Calculated properties

## CaMgSe2 [C2/m]
PBEsol results
mean electronic relative permittivity: 4.954
long-wavelength refractive index (mean over directions): 2.226

## Al3NPAs [Imm2]
LDA results
remark: doubtful: it includes the strain energy of another functional's geometry
formation energy: -0.73 eV per atom

## La2Ni2Ga [Immm]
r2SCAN results
calculated band gap: 0.00 eV

## zinc-blende BP [F-43m], +2% uniaxial strain along [110]
BLYP results
remark: without LO-TO splitting
highest zone-center phonon frequency: 774 cm⁻¹
expt.: unstrained BP (zinc blende, F-43m): highest zone-centre phonon 794 cm⁻¹ (300 K, Raman scattering)

## Sc4C2SbTe [P-6m2]
PBEsol results
density of states within about 0.2 eV of the Fermi level: 0.319 states/eV per atom
shear modulus (Hill average): 65.64 GPa
Young's modulus (Hill average): 163.6 GPa
elastic constant C11: 192.5 GPa
elastic constant C12: 61.88 GPa
elastic constant C13: 66.53 GPa

## ordered CGe3.5Si1.5 [P3m1]
HSE06 results
volume: 18.3 Å³ per atom

## In3Sc2Os [P4/mmm]
SevenNet-0 (machine-learned potential) results
remark: without LO-TO splitting
highest zone-center phonon frequency: 236 cm⁻¹

## ZnPbHg2SeTe3 [Pmm2]
r2SCAN results
remark: doubtful: the gap is so narrow that the bands may be inverted
mean electron effective mass: 0.14 electron masses

## ZnHfPtPd [F-43m]
r2SCAN+D3(BJ)-ATM results
calculated band gap: 0.00 eV

## AuIn [P4/nmm]
SG4 results
volume: 20.3 Å³ per atom

## NbCu2Al [P63/mmc]
PBEsol+DMFT results
largest lasting moment of a d shell in the paramagnet: 0.103 μB
largest instantaneous moment of a d shell: 1.790 μB
mass enhancement of the quasiparticles: 1.115

## Sn2Si2CGe3 [Amm2], -1.5% [001] uniaxial strain
PBEsol results
lowest optical phonon at the zone centre (negative if imaginary): 42.02 cm⁻¹

## AuCu [Pmma]
r2SCAN results
density of states within about 0.4 eV of the Fermi level: 0.305 states/eV per atom
Drude plasma energy (mean over directions): 8.717 eV
resistivity times mean free path, ρλ (mean over directions): 7.920 10⁻¹⁶ Ω m²

## NbNiGe [P63mc], at the lattice parameters of ZrNiGe
LDA results
calculated band gap: 0.00 eV

## TiIn [P4/mmm]
LDA results
volume: 17.8 Å³ per atom

## Hf4Al2CN [P-3m1]
PBEsol results
remark: without LO-TO splitting
highest zone-center phonon frequency: 616 cm⁻¹